Simulation summary

formula	symmetry	case	functional	result	observed
Zr3Cu4Si2	P-62m	on the lattice of Zr3Cu4Ge2	PBE	computed band gap 0.0 eV	-
Fe₂Co₂PdNi₃	Pmm2, No. 25	-	MACE-MPA-0 (machine-learned potential)	V/N 12 Å³/atom	-
LuGa₃	Pm3̄m, No. 221	-	r2SCAN	V/N 18 Å³/atom	volume = 18.11 Å³/atom (diffraction)
SnSi₇	R3m, No. 160	-	PET-OMat-S (machine-learned potential)	heat of formation 0.1 eV atom⁻¹	-